Calculated properties

In experiments on CaZn2 (Imma), a = 4.591, b = 7.337, c = 7.667 Å (on the paper's own axes). With r2SCAN meta-GGA, we obtain for CaZn2 (Imma) a unit-cell edge length a of 4.540 angstrom, a unit cell dimension b of 7.321 angstrom, a c of 7.443 angstrom, a crystallographic density Dx of 4.587 g cm⁻³ and a nearest-neighbor distance averaged over all atoms of 2.770 angstrom.